First-principles data

When the 121Sb Mössbauer spectrum of KSb(CO3)2 [C2/c, monoclinic] is calculated with r2SCAN, the isomer shift at Sb nuclei (InSb standard) is -7.86 mm/s, the Sb quadrupole coupling constant is 12.95 mm/s, the electric field gradient Vzz at Sb is -29.5 ×10²¹ V/m² and the η of the EFG at Sb is 0.48.
We ran r2SCAN on SrCuSbS3 [P21/m, monoclinic] and found that its effective mass of holes in the b direction is 0.55 mₑ.
When Rb3AgHg2Cl8 [P-3m1, trigonal] is calculated with r²SCAN+rVV10 shifted to the HSE06 gap, the static index of refraction (electronic only) is 1.83, the ε∞ is 3.33, the optical constant n at 589 nm is 1.90, the optical anisotropy Δn in the long-wavelength limit is 0.068, the 589 nm birefringence is 0.054 and the direct-transition absorption onset at α = 1 × 10⁴ cm⁻¹ is 2.97 eV.
We ran r2SCAN on Ba2YB18 [P4/mmm, tetragonal] and found that its unscreened free-carrier plasma energy ħω_p is 3.10 eV, its minimum unscreened plasma energy over polarizations is 1.95 eV, its lowest plasmon frequency is 1.26 eV, its spectral width of the transmission window above the plasmon is 0.90 eV, its αs (opaque sample) is 65 % and its daylight transmittance of a 10 nm film is 73 %.
When CaAgZn2F8 [I-4m2, tetragonal] is calculated with r2SCAN, the electron density-of-states effective mass is 7.3 mₑ, the conduction band effective density of states Nc at 300 K is 5e+20 cm^-3, the E(next same-spin CB) − E(lowest CB) is 3.82 eV, the mh is 11 mₑ, the hole DOS effective mass is 11 mₑ and the valence-band effective DOS at 300 K is 9.1e+20 cm^-3.
When Y3Ni3Ir [Cmcm, orthorhombic] is calculated with r2SCAN, the 4d orbital population per Y atom (occupied states) is 2.1, the EF-referenced center of mass of the occupied Y 4d partial DOS is -2.31 eV, the 3d orbital population per Ni atom (occupied states) is 8.8, the EF-referenced center of mass of the occupied Ni 3d partial DOS is -1.99 eV, the 5d orbital population per Ir atom (occupied states) is 8.1 and the EF-referenced center of mass of the occupied Ir 5d partial DOS is -2.81 eV.
We ran HSE06 on delta-BiB3O6 and found that its theoretical direct gap Eg^dir is 5.46 eV, its theoretical electronic band gap Eg with SOC included is 4.29 eV and its theoretical direct band gap with SOC is 4.34 eV. Experimentally, BiB3O6 (C2) has a band gap of 4.55 eV (single crystal).
We ran r2SCAN on ScRhPtGa [I-4m2, tetragonal] and found that its shortest Rh–Ga bond length is 2.73 angstrom, its shortest Sc–Pt bond length is 2.73 angstrom and its shortest Sc–Rh bond length is 2.73 angstrom.
When Ca8Pt2Ag [Cm, monoclinic] is calculated with r2SCAN, the ΔHf is -0.5 eV per atom.
We ran r2SCAN on Ti2In [I4/mmm, tetragonal] and found that its ρλ figure of merit along the worst transport axis is 41.1 ×10⁻¹⁶ Ω m².
When NaZnCrO4 [I-4, tetragonal] is calculated with r²SCAN+U, the valence-band effective DOS at 300 K is 4e+20 cm^-3, the separation of the two highest valence bands in the VBM spin channel is 1.96 eV and the absolute energy difference between the majority- and minority-spin VBMs is 2.09 eV.
We ran r²SCAN+rVV10 on C5H6Cl3GeN [P21/c, monoclinic] and found that its 2p orbital population per N atom (occupied states) is 3.4, its nitrogen 2p band centre (filled states only, valence band top at zero) is -7.51 eV, its 1s orbital population per H atom (occupied states) is 0.6, its hydrogen 1s band centre (filled states only, valence band top at zero) is -6.75 eV, its 4s orbital population per Ge atom (occupied states) is 1.8 and its germanium 4s band centre (filled states only, valence band top at zero) is -5.46 eV.